Calculated properties

formula & symmetry & system & functional & remark & result & experiment \\
\hline
Cs2Cd2SnTe4 & C2/m & - & HSE06 & - & formation energy -0.77 eV per atom & - \\
ordered Cd$_{0.5}$Hg$_{0.5}$Se$_{0.25}$S$_{0.5}$Te$_{0.25}$ & #6 & [010] axis strained by +2%, remaining dimensions unchanged & r2SCAN & without LO-TO splitting & highest zone-center phonon 251 cm⁻¹ & - \\
AuInSn & #131 & - & LDA & - & formation energy -0.16 eV per atom & - \\
Gd$_2$Co$_5$IrPt$_4$ & #71 & - & PBEsol+DMFT & - & largest lasting moment of a d shell in the paramagnet 1.217 μB; largest instantaneous moment of a d shell 1.746 μB; mass enhancement of the quasiparticles 2.645 & - \\
Sr$_2$Fe$_2$OSe$_2$F$_2$ & #139 & at 12 gigapascals & PBEsol & without LO-TO splitting & highest zone-center phonon 527 cm⁻¹ & - \\
Cs$_3$K$_2$AgSb$_2$ & #166 & - & PBEsol & - & formation energy -0.42 eV per atom & - \\
LuTi$_2$Ga$_4$ & #139 & uniaxially strained by +2.4% along [001] & PBEsol+DMFT & - & largest lasting moment of a d shell in the paramagnet 0.358 μB; largest instantaneous moment of a d shell 1.668 μB; mass enhancement of the quasiparticles 1.258 & - \\
Cu$_2$AgSn$_2$ & #164 & - & PET-OMAD-S (machine-learned potential) & - & elastic constant C44 15.13 GPa; Poisson's ratio (Hill average) 0.432; longitudinal speed of sound in a polycrystal 3.303 km/s; transverse speed of sound in a polycrystal 1.145 km/s; elastic Debye temperature 147.1 K & - \\
YBi3O4Se2 & Amm2 & -0.5% biaxial strain in the (001) plane & r²SCAN+rVV10 & - & energy relative to the unstrained cell 0.672 meV/atom; mean in-plane stress, positive in tension -1.169 GPa & - \\
Sr$_2$AuO$_2$Br & #166 & - & PBEsol & - & electron effective mass 0.60 electron masses & - \\
Li$_2$AlH$_5$ & #123 & - & PBEsol & without LO-TO splitting & highest zone-center phonon 2300 cm⁻¹ & - \\
ordered RbLiSe$_{0.5}$Te$_{0.5}$ & #99 & - & r2SCAN & - & formation energy -1.32 eV per atom & - \\
Fe$_2$Si & #164 & applied [0001]–[11$\bar{2}$0] shear of +1.5% & HSE12s & - & density of states within about 0.2 eV of the Fermi level 0.304 states/eV per atom; spin polarisation near the Fermi level -21.82 %; largest spin moment on one atom 3.298 μB; energy relative to the unstrained cell -26.96 meV/atom; shear stress -0.495 GPa & - \\
ScCdGa & P-6m2 & - & HSE06 & - & lowest optical phonon at the zone centre (negative if imaginary) 58.46 cm⁻¹ & - \\
NbWS$_2$Te$_2$ & #156 & - & vdW-DF-cx+SOC & - & density of states within about 0.2 eV of the Fermi level 0.613 states/eV per atom & - \\
SrPdPt$_2$O$_6$ & #65 & - & HSE06 & - & lowest optical phonon at the zone centre (negative if imaginary) 115.2 cm⁻¹ & - \\
InSe & #12 & uniaxially strained by -1.5% along [001] & HSE06+D3 & - & lattice constant a 11.56 Å; lattice constant b 4.082 Å; lattice constant c 5.030 Å; density 5.760 g/cm³; mean distance to the nearest neighbour 2.666 Å; shortest distance from Se to its first shell of neighbours 2.666 Å & unstrained InSe (phase not stated): density = 5.55 g/cm³ \\
ordered Sn$_{0.25}$Ge$_{0.75}$S & #6 & - & mTASK & - & computed smallest direct gap 1.912 eV & Sn0.25Ge0.75S (Pnma): smallest direct gap = 1.43 eV (nanostructure, diffuse reflectance) \\
ordered Cs$_{0.5}$Rb$_{0.5}$ZnP & #164 & - & HSE06 & - & computed smallest direct gap 1.426 eV & - \\
InN & #216 & biaxial ε$_∥$ = -1.5%, (110) plane & mBJ & - & computed band gap 0.62 eV & unstrained InN (zincblende, F-43m): band gap = 0.61 eV (direct) \\
Mg$_4$SnSe$_2$Te$_3$ & #160 & - & HSE06 & - & electron effective mass 0.23 electron masses & - \\
Mg$_4$Zn$_3$In & #123 & - & LDA & doubtful: it includes the strain energy of another functional's geometry & formation energy -0.06 eV per atom & - \\
SnTe$_2$ & #166 & - & HSE06+D3(BJ) & - & computed band gap 0.00 eV & - \\
LaPdCuZn & #160 & - & optB88-vdW & - & volume 20.6 Å³ per atom & - \\
AlP & #136 & biaxial ε$_∥$ = +0.5%, (100) plane & SevenNet-0 (machine-learned potential) & - & volume 21.3 Å³ per atom & - \\
SrCaO2 & P4/mmm & - & PET-OMat-S (machine-learned potential) & - & lowest optical phonon at the zone centre (negative if imaginary) 125.9 cm⁻¹ & - \\
VZrCrRu & #99 & - & PBEsol & - & longitudinal speed of sound in a polycrystal 5.812 km/s; transverse speed of sound in a polycrystal 2.698 km/s; elastic Debye temperature 371.1 K & - \\
ZrTiZn & #129 & - & MACE-MPA-0 (machine-learned potential) & - & volume 18.2 Å³ per atom & - \\
NaAuSe & #216 & - & PET-OMAD-S+D3(BJ) (machine-learned potential) & - & volume 20.4 Å³ per atom & - \\
GaIn4As5 & Imm2 & - & HSE06 & - & computed band gap 0.42 eV & In0.8Ga0.2As (alloy, zinc blende, F-43m): band gap = 0.55 eV (film, 77 K, photoluminescence) \\
CsRhTe$_2$ & #166 & - & BEEF-vdW & - & hole mass (harmonic mean over directions) 0.365 m_e & - \\
Ba2Ga2Al2Se7S & Cm & - & PBEsol & - & mean electronic relative permittivity 5.857; long-wavelength refractive index (mean over directions) 2.420 & - \\